Simulation summary

1. RuCo2PtSi8 (R3m): PBE V/N 14 A^3/atom
2. CoNiO3 (R-3, #148), ε_biax = -1.5% in the (0001) plane: CHGNet 0.3.0 (machine-learned potential) V/N 9 A^3/atom
3. Au (Fm-3m): revPBE V/N 19 A^3/atom; vs measured: volume 16.88 Å³/atom (293 K, diffraction)
4. HfSnO4 (P-4m2, #115): PBE V/N 12 A^3/atom
5. MgPtAgGa (F-43m, #216), P = 2 GPa: PET-OMAD-S (machine-learned potential) V/N 16 A^3/atom
6. Pb2ZrTiO6 (P4mm), +1% uniaxial strain along [110]: PBE V/N 14 A^3/atom
7. CsPbSnI5 (Fmmm, #69), +1% strain applied along the [010] axis: PBE V/N 45 A^3/atom
8. SnGeSi2N4 (I-4, #82): PBE V/N 13 A^3/atom
9. Ti2ZnN2 (P4mm, #99), P = 10 GPa: PBE V/N 14 A^3/atom
10. Sc2In3GaN6 (P4mm, #99), -1.2% strain applied along the [001] axis: PET-OMAD-S (machine-learned potential) V/N 12 A^3/atom
11. Zr10AlSi6Sn (P-31m, #162): PBEsol V/N 18 A^3/atom
12. Mo2Ru2CN3 (P3m1, #156): PET-OMAD-S (machine-learned potential) V/N 10 A^3/atom
13. Li2PdO2 (Immm), -2.25% uniaxial strain along [010]: r2SCAN+rVV10 V/N 10 A^3/atom; vs measured: unstrained Li2PdO2 (Immm): volume 10.41 Å³/atom (diffraction)
14. K2PtC2 (P-3m1, #164): CHGNet 0.3.0+D3(BJ) (machine-learned potential) V/N 23 A^3/atom
15. GeSi2 (C2/m, #12): SevenNet-l3i5 (machine-learned potential) V/N 21 A^3/atom
16. 4H-Ge, ε_biax = -2% in the (0001) plane: PW91 V/N 23 A^3/atom; vs measured: unstrained Ge (Fd-3m): volume 22.64 Å³/atom (298 K, diffraction)
17. TiNbO4 (P-4m2, #115): PBEsol V/N 10 A^3/atom
18. PdTe2 (Pa-3): LDA V/N 23 A^3/atom; vs measured: PdTe2 (P-3m1): volume 23.90 Å³/atom (113 K, diffraction)
19. YAlN2 (P3m1): PBEsol V/N 14 A^3/atom
20. Sr4CuCoN4 (C2/m, #12), ε_biax = +0.5% in the (001) plane: PET-MAD-S 1.6 (machine-learned potential) V/N 19 A^3/atom
21. HfTaGe2 (P4/mmm, #123): MACE-MPA-0 (machine-learned potential) V/N 19 A^3/atom
22. ordered Ta0.5Nb0.5Ni3 (Pmm2, #25), ε_biax = +1.5% in the (100) plane: SevenNet-l3i5 (machine-learned potential) V/N 13 A^3/atom
23. Sc2H3P3O9 (P6_3/m, #176): PBE V/N 15 A^3/atom; vs measured: volume 13.52 Å³/atom (293 K, diffraction)
24. MoTaN2 (P-6m2): MACE-MPA-0 (machine-learned potential) V/N 11 A^3/atom
25. ordered ZnSe0.75Te0.25 (P3m1, #156): r²SCAN V/N 24 A^3/atom
26. LiKTa2O6 (R3, #146): SevenNet-0+D3(BJ) (machine-learned potential) V/N 12 A^3/atom
27. GeSi2N4 (P21/m), -1% biaxial strain in the (001) plane: SevenNet-0 (machine-learned potential) V/N 11 A^3/atom
28. L10 NiZn (P4/mmm), -0.5% uniaxial strain along [110]: PBE V/N 12 A^3/atom; vs measured: unstrained NiZn (P4/mmm): volume 12.19 Å³/atom (diffraction)
29. 2H-CuAlO2: rigid-ion Morse (force field) V/N 10 A^3/atom; vs measured: volume 9.99 Å³/atom (diffraction)
30. FeNi9 (P-6m2): PET-OMat-S (machine-learned potential) V/N 11 A^3/atom
31. HfNbAlC (P-6m2, #187), P-6m2 site ordering, fraction of unlike pairs = 33%: PBE V/N 16 A^3/atom
32. PdNiIn3 (P3m1, #156), +1.5% strain applied along the [11-20] axis: PBEsol V/N 19 A^3/atom